Calculated properties

[DFT-LDA] orthorhombic GeS2 (Ibam, #72), biaxially strained by +2.4% in the (001) plane, cell otherwise fixed: theoretical bandgap energy = 1.7 eV; vs lab value: unstrained GeS2 (phase not stated): band gap = 3.4 eV
[TPSS] cubic perovskite LaGaO3: theoretical bandgap energy = 3.4 eV; vs lab value: LaGaO3 (Pnma): band gap = 4.4 eV